DFT results

At the PBEsol level, In substituting for Ga (site 1 of 2) in GaAlN2 (P3m1) (1 in 8) shows a calculated widest gap near the Fermi level of 2.334 eV and a calculated gap between filled and empty levels of 2.334 eV.
Experiment gives undoped Se (hexagonal selenium, P3121) a band gap of 1.8 eV (quoted experimental value). At the HSE06 level, a neutral native Se interstitial in trigonal Se (P3221) (27-atom cell) shows a calculated widest gap near the Fermi level of 0.604 eV and a calculated gap between filled and empty levels of 0.604 eV.
At the LAK level, a neutral Al-on-Ga antisite (site 1 of 3) in GaAlSb2 (Cm) (36-atom cell) shows a calculated widest gap near the Fermi level of 0.912 eV and a calculated gap between filled and empty levels of 0.912 eV.
At the PBE level, a neutral Si-on-Ge antisite defect in GeO4Si (C2221) (24-atom cell) shows a calculated widest gap near the Fermi level of 4.335 eV and a calculated gap between filled and empty levels of 4.335 eV.
At the r2SCAN level, As substituting for Te in pyrite-type MgTe2 (Pa-3) (1 in 16) shows a calculated widest gap near the Fermi level of 1.153 eV and a calculated gap between filled and empty levels of 0.000 eV.
At the HSE06@PBE level, substitutional Au on the Zn site in Mg3O4Zn (C2/m) (1 in 4) (remark: doubtful) shows a calculated widest gap near the Fermi level of 1.957 eV.
Measurements on undoped AlP (zincblende, F-43m) find a band gap of 2.45 eV (298 K, indirect). At the HSE06 level, the neutral Al vacancy in 2H-AlP (36-atom cell) (remark: doubtful: the moment doesn't fit the electron count, so bands are partly filled on this k-mesh) shows a calculated widest gap near the Fermi level of 1.637 eV, a calculated gap between filled and empty levels of 0.000 eV, a net spin moment of the cell of 1.5 μB and a largest spin moment on one atom of 0.322 μB.
At the PBE level, Al4GaN5 (C2/m) shows a calculated widest gap near the Fermi level of 3.253 eV and a calculated gap between filled and empty levels of 3.253 eV.
According to PBE, substitutional Bi on the Te site (site 3 of 3) in Rb2STe (P3) (1 in 9) has a calculated widest gap near the Fermi level of 0.372 eV and a calculated gap between filled and empty levels of 0.000 eV.
At the r2SCAN level, a neutral P vacancy in MoPO5 (P4/n) (28-atom cell) shows a calculated widest gap near the Fermi level of 2.971 eV and a calculated gap between filled and empty levels of 0.000 eV.
According to PBE, substitutional As on the O site (site 4 of 10) in GeLaO5Y (Pc) (1 in 20) has a calculated widest gap near the Fermi level of 1.701 eV and a calculated gap between filled and empty levels of 0.551 eV.
When undoped HfO2 (phase not stated) is measured, the band gap is 5.65 eV (300 K). According to HSE06@PBE, substitutional N on the O site (3-fold site) in HfO2 (Pca21) (6.25% N) has a calculated widest gap near the Fermi level of 2.917 eV, a calculated gap between filled and empty levels of 2.625 eV, a net spin moment of the cell of 1 μB and a largest spin moment on one atom of 0.262 μB.
At the r2SCAN level, Si2Sn (P3m1) shows a calculated widest gap near the Fermi level of 0.236 eV and a calculated gap between filled and empty levels of 0.236 eV.
According to HSE03, HfO8Si2Zr (I-4m2) has a calculated widest gap near the Fermi level of 6.343 eV and a calculated gap between filled and empty levels of 6.343 eV.
Measurements on undoped In2Se4Zn (defect chalcopyrite, I-4) find a band gap of 1.82 eV (photoelectric). At the PBEsol level, a neutral In-on-Zn antisite defect in defect chalcopyrite In2Se4Zn (under -1% of biaxial strain in the (001) plane, 35-atom cell) shows a calculated widest gap near the Fermi level of 0.784 eV and a calculated gap between filled and empty levels of 0.000 eV.
At the HSE06@PBE level, substitutional S on the I site in tetragonal scheelite IKO4 (1 in 4) shows a calculated widest gap near the Fermi level of 2.470 eV, a calculated gap between filled and empty levels of 1.301 eV, a net spin moment of the cell of 1 μB and a largest spin moment on one atom of 0.154 μB.